First-principles data

r²SCAN gives cubic Mn₂RuSn in F-43m (ferromagnetic alignment) a volume of 16 Å³ per atom.

MACE-MPA-0+D3(BJ) (machine-learned potential) gives tetragonal MgZrO₃ in P4mm a volume of 15 Å³ per atom.

HSE06+D3 predicts that phenanthrene (C₁₄H₁₀) (pressure: 3 GPa) has a volume of 8 Å³ per atom. In the lab, C14H10 (P21) at ambient pressure shows a volume of 10.09 Å³/atom (diffraction).

GGA-PBEsol gives cubic NbMnRuGa in F-43m (biaxially strained by -3% in the (001) plane) a volume of 13 Å³ per atom.

PET-OMat-S (machine-learned potential) gives rhombohedral V₆CrGe in R-3 a volume of 13 Å³ per atom.

GGA-PBEsol gives tetragonal ScPb₂PO₆ in P4/mmm a volume of 12 Å³ per atom.

GGA-PBEsol predicts that trigonal Sn₃Pb₂Si₃ in P3m1 has a volume of 30 Å³ per atom.

GGA-PBEsol gives monoclinic Sr₄MgZnSb₄ in Cm (biaxially strained by -1.5% in the (001) plane) a volume of 32 Å³ per atom.

GGA-PBEsol gives Ta2IrNi8 in C2/m (-0.75% biaxial strain in the (001) plane) a volume of 12 Å³ per atom.

EAM (force field) gives orthorhombic Pd₃Ag in Cmmm a volume of 15 Å³ per atom.

PET-MAD-S 1.6 (machine-learned potential) gives orthorhombic WCrNi in Imma (biaxially strained by -1% in the (010) plane) a volume of 12 Å³ per atom.

r2SCAN+D3(BJ) gives cubic Cs₂AgBiBr₆ in Fm-3m (pressure: 4.5 GPa) a volume of 32 Å³ per atom.